{"formula": "YZnSn", "sg": "P6_3/mmc", "case": "+0.5% isotropic strain within the (0001) plane", "xc": "r2SCAN+D3(BJ)", "mean atomic volume [Å³/atom]": 22.2}
{"formula": "Ag3CuSe2", "sg": "R-3m", "xc": "PET-OMAD-S (machine-learned potential)", "enthalpy of formation [eV/atom]": 0.15}
{"formula": "LaMoO4", "sg": "I41/amd", "xc": "HSE06 hybrid DFT", "total magnetic moment per atom [μ_B/atom]": 0.17}
{"formula": "FeMoSe4Cl", "sg": "P4/nmm", "xc": "rVV10", "mean atomic volume [Å³/atom]": 28.0}
{"formula": "TiMo2SiN2", "sg": "P4mm", "xc": "r2SCAN meta-GGA", "mean atomic volume [Å³/atom]": 12.1}
{"formula": "C18H18Cl2N2O2", "sg": "P-1", "xc": "r2SCAN+D3(BJ)", "mean atomic volume [Å³/atom]": 9.7, "lab value": "volume = 10.47 Å³/atom (295 K, diffraction)"}
{"formula": "RuCu3Al5", "sg": "I-4m2", "case": "uniaxial strain ε = +1.2% along [100]", "xc": "PET-OMat-S (machine-learned potential)", "strain energy per atom [meV per atom]": 0.443, "axial stress under uniaxial loading (tensile positive) [GPa]": 0.773}
{"formula": "Cu2CoSnS4", "sg": "Fmm2", "case": "-3% uniaxial strain along [010], other dimensions held", "xc": "DFT (PBEsol)", "mean NN distance [Å]": 2.229, "shortest S–X distance (X in the first shell) [Å]": 2.181, "longest S–X distance (X = first-shell neighbor) [Å]": 2.459}
{"formula": "Na2O", "sg": "P4_2/mnm", "xc": "DFT (PBEsol)", "enthalpy of formation [eV/atom]": -1.17, "lab value": "Na2O (Fm-3m): formation enthalpy = -414.22 kJ/mol, or -1.431 eV/atom (298.15 K)"}
{"formula": "Zr3SiAs", "sg": "Cmcm", "xc": "HISS", "mean atomic volume [Å³/atom]": 20.6}
{"formula": "Cs2NaBiBr6", "sg": "Fm-3m", "xc": "BEEF-vdW", "K0 [GPa]": 15}
{"formula": "ordered Cs0.5Rb0.5VN2", "sg": "F-43m", "case": "-2.4% isotropic strain within the (001) plane", "xc": "LAK", "computed bandgap [eV]": 0.92}
{"formula": "Rb3O4F", "sg": "I4/mmm", "xc": "DFT (PBEsol)", "DOS within ~0.2 eV of EF [states/eV per atom]": 1.360}
{"formula": "Cs2FeSe2O6", "sg": "R-3m", "xc": "B3LYP", "computed bandgap [eV]": 3.81}
{"formula": "MgGa2SnO6", "sg": "P-3m1", "xc": "MACE-MPA-0+D3(BJ) (machine-learned potential)", "lowest optical-branch frequency at the BZ center (negative for an imaginary mode) [cm⁻¹]": 31.12}
{"formula": "Hf3Zr2NbN6", "sg": "P3m1", "xc": "PET-OMAD-S (machine-learned potential)", "GH [GPa]": 145.0, "polycrystalline Young's modulus (Hill) [GPa]": 364.2, "stiffness matrix element C11 [GPa]": 451.3, "stiffness matrix element C12 [GPa]": 155.8, "stiffness matrix element C13 [GPa]": 139.2, "stiffness matrix element C33 [GPa]": 465.3}
{"formula": "CeAsSb", "sg": "P4/nmm", "xc": "r2SCAN meta-GGA", "GH [GPa]": 42.63, "polycrystalline Young's modulus (Hill) [GPa]": 107.2, "stiffness matrix element C11 [GPa]": 143.1, "stiffness matrix element C12 [GPa]": 71.85, "stiffness matrix element C13 [GPa]": 36.25, "stiffness matrix element C33 [GPa]": 107.4}
{"formula": "zircon-type YbAsO4", "case": "uniaxial strain ε = +1.5% along [001]", "xc": "HSE06 hybrid DFT", "remark": "4f levels left out", "computed minimum direct energy gap [eV]": 5.890, "strain energy per atom [meV per atom]": 2.324, "axial stress under uniaxial loading (tensile positive) [GPa]": 4.061}
{"formula": "PdSe2Br6", "sg": "P-1", "xc": "HSE06+D3", "mean atomic volume [Å³/atom]": 32.6}
{"formula": "ordered Sc0.5Ga0.25Al0.25N", "sg": "I-4", "case": "uniaxial strain ε = -1.5% along [110]", "xc": "r2SCAN meta-GGA", "static relative permittivity": 11.0}
{"formula": "BiZnSbO", "sg": "P4/nmm", "xc": "r2SCAN meta-GGA", "enthalpy of formation [eV/atom]": -0.50}
{"formula": "Sc2CoAlO6", "sg": "R3", "xc": "SevenNet-l3i5 (machine-learned potential)", "K0 [GPa]": 163}
{"formula": "MnCoB2", "sg": "Pmc21", "case": "at 6 GPa", "xc": "DFT-LDA", "DOS within ~0.4 eV of EF [states/eV per atom]": 0.862, "electron spin polarization in an energy window around EF [%]": -14.65, "largest on-site spin moment [Bohr magnetons]": 1.366}
{"formula": "ZnSe", "sg": "P42/mnm", "xc": "GLLB-SC", "orientationally averaged effective hole mass (harmonic average) [m_e]": 0.348, "lab value": "ZnSe (phase not stated): hole mass = 0.6 m_e (300 K, zincblende and wurtzite not distinguished)"}
{"formula": "Cu6GaSb", "sg": "Pmm2", "case": "[001]–[100] shear strain: +6.75%", "xc": "r2SCAN meta-GGA", "DOS within ~0.2 eV of EF [states/eV per atom]": 0.259, "strain energy per atom [meV per atom]": 9.712, "τ [GPa]": 3.571}
{"formula": "CuAgSi4N6", "sg": "P-6m2", "xc": "rev-vdW-DF2", "mean atomic volume [Å³/atom]": 10.9}
{"formula": "U2Co3Si", "sg": "P6_3/mmc", "xc": "DFT-LDA", "DOS within ~0.4 eV of EF [states/eV per atom]": 1.534, "largest on-site spin moment [Bohr magnetons]": 0.000}
{"formula": "Y3NiLiCuAl3", "sg": "P-62c", "case": "+2.4% biaxial strain in the (0001) plane, other dimensions held", "xc": "BEEF-vdW", "DOS within ~0.4 eV of EF [states/eV per atom]": 0.808}
{"formula": "NbRe2Se2Te4", "sg": "P3m1", "xc": "r2SCAN+rVV10", "mass per unit volume [g cm⁻³]": 8.277, "mean NN distance [Å]": 2.667, "unit-cell parameter a [Å]": 3.571, "length of lattice vector c [Å]": 20.60, "Re-site bond length averaged over the 6 nearest neighbours [Å]": 2.687}
{"formula": "HfNb2Cu", "sg": "P4/mmm", "case": "at the lattice parameters of HfZr2Cu", "xc": "DFT (PBEsol)", "mean NN distance [Å]": 2.887, "Nb-site bond length averaged over the 13 nearest neighbours [Å]": 3.056}
{"formula": "NaMgSbI6", "sg": "P312", "xc": "DD-r2SCANH", "computed bandgap [eV]": 3.38}
{"formula": "C13H6F4O4Se", "sg": "P2_12_12_1", "xc": "SevenNet-0+D3(BJ) (machine-learned potential)", "mean atomic volume [Å³/atom]": 11.1}